Task: estimate the LDA result for Hf3Ga5 (Pmmm).
Answer: density of states within about 0.2 eV of the Fermi energy 0.479 states/eV per atom

Q: What does PBEsol give for KSrP (P4/nmm, tetragonal)?
A: The frequency of the lowest Γ-point optical mode (negative values denote imaginary frequencies) is 14.65 cm⁻¹, the absorption edge at α = 10 μm⁻¹ is 2.009 eV, the spectral reflectance at 589 nm is 29.28 %, the index of refraction n for 589 nm light is 3.249, the imaginary part of the refractive index at 589 nm is 0.568 and the index of refraction n for 193 nm light is 0.893.

Task: estimate the PBEsol result for BiGaO2S (P4mm, tetragonal).
Answer: formation energy per atom -1.30 eV per atom

Task: estimate the PBEsol result for Mn2IrCo2NiAl2 (Imma, orthorhombic).
Answer: net spin moment 1.10 μB/atom

Task: estimate the r²SCAN result for SrCd5Bi4 (P-3m1, trigonal).
Answer: cell length a 4.758 angstrom, cell parameter along the c axis 15.84 angstrom, mass density 7.944 g/cm^3, mean distance to the closest neighbouring atom 3.058 angstrom, shortest center-to-vertex distance in the Cd coordination polyhedron 2.982 angstrom and distance from Cd to its farthest first-shell neighbor 3.317 angstrom

Task: estimate the r²SCAN result for Zr5Ni3 (P4/mmm, tetragonal).
Answer: mass density 7.285 g/cm^3, mean distance to the closest neighbouring atom 2.775 angstrom, cell length a 3.205 angstrom, cell parameter along the c axis 14.03 angstrom and average distance from the Zr site to its first coordination shell 3.045 angstrom

Q: What does r²SCAN give for La2IrIn8 (P4/mmm) (-2% uniaxial strain along [110])?
A: The density of states within about 0.4 eV of the Fermi energy is 0.375 states/eV per atom, the strain energy per atom is 3.228 meV atom⁻¹ and the axial stress under uniaxial loading (tensile positive) is -1.987 GPa.

Q: What does HSE06 give for CaO (P63/mmc)?
A: The absorption edge at α = 10 μm⁻¹ is 5.615 eV, the spectral reflectance at 589 nm is 9.008 %, the index of refraction n for 589 nm light is 1.858, the imaginary part of the refractive index at 589 nm is 0.000, the index of refraction n for 193 nm light is 2.259 and the imaginary part of the refractive index at 193 nm is 0.280.
As measured, CaO (Fm-3m) has a refractive index of 1.837 (at 600 nm).